Simulation summary

r2SCAN gives Ti3Zn2In2 in Cmmm, #65 an average volume per atom of 17.3 A^3/atom.

r2SCAN gives Na2Ag5Zn5 in Pmmm, #47 an average volume per atom of 18.3 A^3/atom.

r²SCAN+rVV10 gives AgNbO3 in Cmcm, #63 an average volume per atom of 12.0 A^3/atom. When AgNbO3 (Pbcm) is measured, the volume is 12.15 Å³/atom (292 K, diffraction).

r2SCAN predicts that Bi8Te3 in R-3m, #166 has an average volume per atom of 36.3 A^3/atom.

r²SCAN+rVV10 gives rocksalt ScN an average volume per atom of 11.3 A^3/atom. Experiment gives it a volume of 10.94 Å³/atom (diffraction).

HSE06 gives CuCd2GaTe4 in I-4, #82 an average volume per atom of 31.2 A^3/atom.

optB86b-vdW predicts that LiCuAl2Te4 in I-42m, #121 has an average volume per atom of 28.4 A^3/atom.

r2SCAN gives SrLaAgS3 in Pnma, #62 an average volume per atom of 24.0 A^3/atom.